Computed values

r²SCAN gives tetragonal GaSiZr4 (space group I422, No. 97) (under 3 GPa pressure) a ΔV/V0 of -2.365 %.
r²SCAN predicts that cubic O6RuSr2Ti (space group Fm-3m, No. 225) has a volume per atom of 12.0 A^3/atom.
HSE06 gives Sc2O2Se (space group Immm) a calculated electronic band gap of 3.18 eV.
PBEsol predicts that orthorhombic ordered Ga0.8Al0.2Sb0.4As0.6 (space group Imm2, No. 44) (remark: doubtful: the gap is so narrow that the bands may be inverted) has a harmonic mean of the directional hole effective masses of 0.053 m0.
HSE06 predicts that tetragonal Ru2TaZr (space group P4/mmm, No. 123) has a mean density of states in a window of roughly ±0.2 eV centred on EF of 0.578 states/eV per atom and a mean magnitude of the group velocity on the Fermi surface of 4.610 10⁵ m/s.
HSE06 gives anti-ThCr2Si2-type BiLa2O2 a calculated electronic band gap of 0.00 eV.
When unstrained Ir2Si2Y (P4/nmm) is measured, the volume is 16.12 Å³/atom (293 K, diffraction). PET-OMat-S (machine-learned potential) predicts that CaBe2Ge2-type Ir2Si2Y (-1.2% [001] uniaxial strain) has a volume per atom of 16.8 A^3/atom.
r²SCAN predicts that tetragonal AgCd2InS4 (space group I-42m, No. 121) has a single-crystal elastic constant C13 of 54.18 GPa, a single-crystal elastic constant C33 of 71.04 GPa, a single-crystal elastic constant C44 of 23.54 GPa, a Poisson's ratio (Hill) of 0.378, a polycrystalline longitudinal sound velocity of 4.125 km/s and a S-wave velocity of the polycrystalline material of 1.826 km/s.
HSE06 predicts that tetragonal As2CuIrLa2O2 (space group P-4m2, No. 115) (remark: doubtful: it includes the strain energy of another functional's geometry) has a ΔHf of -1.93 eV atom⁻¹.
OFR2 predicts that tetragonal Al8Fe4La (space group I4/mmm, No. 139) (ISPIN = 1) (remark: doubtful: it includes the strain energy of another functional's geometry) has an E − EFM (reference started ferromagnetic) of 330.1 meV per Fe atom.
OFR2 gives rhombohedral C4Hf5O (space group R-3m, No. 166) (remark: doubtful: it includes the strain energy of another functional's geometry) a ΔHf of -1.46 eV atom⁻¹.
HSE06 gives tetragonal CoNi4 (space group I4/mmm, No. 139) a magnetization M of 1.06 μ_B/atom.
r²SCAN predicts that trigonal CrMoN4Ru2 (space group P-3m1, No. 164) has a mean density of states in a window of roughly ±0.2 eV centred on EF of 0.955 states/eV per atom.
LDA gives orthorhombic ordered Cd0.25Hg0.75S (space group Amm2, No. 38) (remark: doubtful: it includes the strain energy of another functional's geometry) a ΔE relative to the I-42m configuration of -0.298 meV/atom.
PBEsol gives trigonal Mg2O8Sb2Sr (space group P-3, No. 147) an average high-frequency dielectric constant of 2.951, a direction-averaged n(0) of 1.718 and a double refraction (ne − no) of 0.009.
LDA+SOC predicts that monoclinic Ag2MnSb2Te6 (space group C2/m, No. 12) has a mean density of states in a window of roughly ±0.4 eV centred on EF of 0.439 states/eV per atom, a maximum atom-resolved spin moment of 3.591 μB and a maximum absolute m_orb over all atomic sites of 0.084 μB.
PBEsol gives FeCo5Pd (space group R3m) a volume per atom of 11.3 A^3/atom.
rMS-RPBEl gives orthorhombic C3Hf4N (space group Cmmm, No. 65) a ΔHf of -1.22 eV atom⁻¹.
revTPSS predicts that rhombohedral AuBa2Ir (space group R3m, No. 160) (remark: doubtful: the average over energy may be far from the value at the Fermi level itself, and can even change the other way) has a mean density of states in a window of roughly ±0.2 eV centred on EF of 0.724 states/eV per atom.
HSE06 predicts that orthorhombic ordered Mg0.4Cd0.4Zn0.2Se (space group Imm2, No. 44) has a calculated electronic band gap of 2.38 eV.
PET-OMAD-S (machine-learned potential) predicts that monoclinic ordered Mg0.5Cd0.25Zn0.25Te (space group Cm, No. 8) has a volume per atom of 32.2 A^3/atom.
HSE06+D3 gives triclinic C8H16N2O8S2 (space group P-1, No. 2) (-1.5% [001] uniaxial strain) a calculated min. direct gap of 4.786 eV.
HSE06 gives trigonal Pt2Tl3 (space group P-3m1, No. 164) a single-crystal elastic constant C33 of 179.8 GPa, a single-crystal elastic constant C44 of 26.19 GPa, a Poisson's ratio (Hill) of 0.410, a polycrystalline longitudinal sound velocity of 2.717 km/s, a S-wave velocity of the polycrystalline material of 1.063 km/s and a Debye temperature from elastic constants of 127.7 K.
HSE06 gives trigonal AgAl6Cu2Ni (space group P3m1, No. 156) a calculated electronic band gap of 0.00 eV.
r²SCAN predicts that tetragonal ordered Cd0.5Zn0.5GeAs2 (space group I-4, No. 82) (+0.8% [001] uniaxial strain) has a strain energy Es of 0.310 meV/atom and a uniaxial normal stress (compression negative) of 0.520 GPa.
evGW0@r2SCAN gives monoclinic Hf2PtS2Se4 (space group Cm, No. 8) (+1% [001] uniaxial strain) a calculated electronic band gap of 1.77 eV.
MACE-MPA-0 (machine-learned potential) gives TiWN2 (space group P3m1) (-0.8% uniaxial strain along [1-100]) (remark: doubtful: it relaxed to a cell whose proportions differ from the given one's by over 8%) a strain energy Es of 0.186 meV/atom and a uniaxial normal stress (compression negative) of -0.686 GPa.
SCAN predicts that trigonal Au2Sb2Sn (space group P3m1, No. 156) has a calculated electronic band gap of 0.00 eV.
MACE-MPA-0 (machine-learned potential) gives rhombohedral K2Mo2O8Pb (space group R-3m, No. 166) a modulus of rigidity (Hill average) of 7.57 GPa, a Hill Young's modulus EH of 20.96 GPa, a single-crystal elastic constant C11 of 49.24 GPa, a single-crystal elastic constant C12 of 19.79 GPa, a single-crystal elastic constant C13 of 17.44 GPa and a single-crystal elastic constant C33 of 66.91 GPa.
BEEF-vdW gives trigonal C2N2Nb3W (space group P3m1, No. 156) a mean density of states in a window of roughly ±0.2 eV centred on EF of 0.280 states/eV per atom.
HSE06 predicts that monoclinic CdHfO5Si (space group C2/c, No. 15) has a calculated electronic band gap of 4.54 eV.
LDA gives FeSi (space group P63/mmc) (started as wurtzite) a mean density of states in a window of roughly ±0.2 eV centred on EF of 1.261 states/eV per atom, a mean magnitude of the group velocity on the Fermi surface of 2.302 10⁵ m/s, a spin polarisation of the electronic states near the Fermi level of -41.95 % and a maximum atom-resolved spin moment of 1.026 μB.